Crystal	Space group	Case	Theory	Remark	Result	experimental value
rhombohedral Au1 H2 Li1	#166	-	DFT-PBEsol	without LO-TO splitting	highest-frequency Γ mode without LO–TO splitting 2002 cm-1	-
orthorhombic Al1 C4 Hf2 Zr1	#47	-	DFT-HSE06	-	mean density of states in a window of roughly ±0.2 eV centred on EF 0.318 states/eV per atom	-
orthorhombic In3 O6 Sc1	#31	-	DFT-PBEsol	doubtful	hole effective mass mh* harmonically averaged over directions 3.996 m₀	-
cubic Mo1 Pt1 Ti2	#225	-	DFT-PBEsol	-	incompressibility 213 GPa	-
La2NiSn	R3m	-	DFT-PBEsol	-	E_f -0.5 eV atom⁻¹	-
orthorhombic Pb5 Se3 Te2	#71	2 GPa	DFT-r2SCAN	-	calculated Eg^dir 0.564 eV	-
Cr4Ru	I4/m	-	DFT-HSE06	without LO-TO splitting	highest-frequency Γ mode without LO–TO splitting 338 cm-1	-
orthorhombic In3 La4 Pt1	#25	-	vdW-DF2	-	volume 34 Å³ per atom	-
orthorhombic La1 N1 Ni2 P1	#63	-	optPBE-vdW	-	E_f -0.9 eV atom⁻¹	-
monoclinic Au1 Ge1 O5 Ta1	#15	-	r²SCAN+D3(BJ)-ATM	-	hole effective mass mh* harmonically averaged over directions 3.640 m₀	-
cubic Ca1 Cd2 Sr1	#225	-	r²SCAN+SOC	-	volume 30 Å³ per atom	-
triclinic Al1 In1 Li2 S3 Se1	#1	biaxial ε∥ = +0.8%, (001) plane	DFT-PBEsol	-	calculated bandgap 2.6 eV	-
tetragonal F5 Fr2 Zn1	#123	+2% uniaxial deformation along [110]	r²SCAN+SOC	-	volume 23 Å³ per atom	-
monoclinic Hg1 Mn1 O2 Se2 Sr2	#8	-	DFT-r2SCAN	doubtful	hole effective mass mh* harmonically averaged over directions 3.587 m₀	-
tetragonal Sn1 V2	#139	-	DFT-PBEsol	-	ρ(300 K) 22 micro-ohm cm	-
SrNiZnGa	R3m	on the lattice of SrAgZnGa	revTPSS	-	mean density of states in a window of roughly ±0.2 eV centred on EF 0.603 states/eV per atom; mean Fermi speed 4.628 10⁵ m/s	-
rhombohedral As2 Ga4 In1 P3	#160	+0.5% uniaxial deformation along [11-20]	DFT-HSE06	-	cell parameter a 3.987 Å; lattice constant c 48.89 Å; D_calc 4.697 g/cm3; avg. NN distance rNN 2.401 Å; minimum first-shell coordination distance d_min of In 2.494 Å; largest In–ligand distance in the first coordination shell 2.632 Å	-
orthorhombic Co4 Ga2 In1 Mn1	#47	-	DFT-PBEsol	-	lowest optical phonon frequency at Γ (imaginary shown as negative) 79.75 cm-1	-
scheelite-type ScVO4	-	biaxial ε∥ = -0.75%, (001) plane	DFT-r2SCAN	-	relative change in the (001) interplanar spacing 0.725 %	-
tetragonal La1 Rh1 Sn3	#107	-	DFT-PBEsol	without LO-TO splitting	highest-frequency Γ mode without LO–TO splitting 236 cm-1	-
cubic As1 Au1 Mg2	#225	-	DFT-HSE06	-	volume 19 Å³ per atom	-
NaRhF6	R-3	-2.4% biaxial strain in the (0001) plane	DFT-HSE06	-	magnetic moment per atom 0.2 μ_B/atom	-
monoclinic As1 Cd2 Cl1 I2 Mg1	#6	-	PBEsol+U	doubtful	mean electronic dielectric constant ε∞ 5.321; mean long-wavelength refractive index 2.307	-
tetragonal Ge2 Ru2 Sr1 Y1	#99	-	PET-OMAD-S (machine-learned potential)	-	incompressibility 63 GPa	-
tetragonal As1 Ba1 Cd1 H1	#129	-	PET-MAD-S 1.6 (machine-learned potential)	-	modulus of rigidity (Hill average) 24.84 GPa; E_VRH 60.92 GPa; elastic modulus C11 93.79 GPa; elastic modulus C12 14.10 GPa; elastic modulus C13 22.85 GPa; elastic modulus C33 43.43 GPa	-
monoclinic Ag2 Au1 F6 Na3	#12	biaxial ε∥ = +0.8%, (001) plane	DFT-r2SCAN	-	strain energy per atom 0.336 meV per atom; average of the two in-plane principal stresses (tension taken as positive) 0.436 GPa	-
CaNi3ZnAl	P2/m	-	DFT (LDA)	-	E_f -0.4 eV atom⁻¹	-
trigonal S5 Te1 Zr3	#156	-1.5% uniaxial deformation along [11-20]	BEEF-vdW	-	volume 26 Å³ per atom	-
monoclinic Al4 Cd1 O7	#15	-	DFT-PBEsol	-	mean electronic dielectric constant ε∞ 3.086; mean long-wavelength refractive index 1.757	-
InSn	P4/mmm	+1% uniaxial strain along [100]	DFT-r2SCAN	doubtful: the k-mesh, or the interpolation on it, may be too coarse	lattice constant c 5.240 Å; D_calc 7.169 g/cm3; avg. NN distance rNN 3.194 Å; minimum first-shell coordination distance d_min of Sn 3.194 Å; largest Sn–ligand distance in the first coordination shell 3.468 Å; mean transverse strain ε_trans -0.258 %	-
cubic Cr3 W5	#229	-	DFT-HSE06	-	ν (Hill average) 0.260; longitudinal acoustic velocity (polycrystalline average) 5.906 km/s; polycrystalline shear wave velocity 3.363 km/s; Debye temperature (elastic) 459.5 K	-
SC16 GaAs	-	-	DFT (LDA)	without LO-TO splitting	highest-frequency Γ mode without LO–TO splitting 255 cm-1	GaAs (F-43m): highest zone-centre phonon = 269 cm⁻¹ (far-infrared ellipsometry)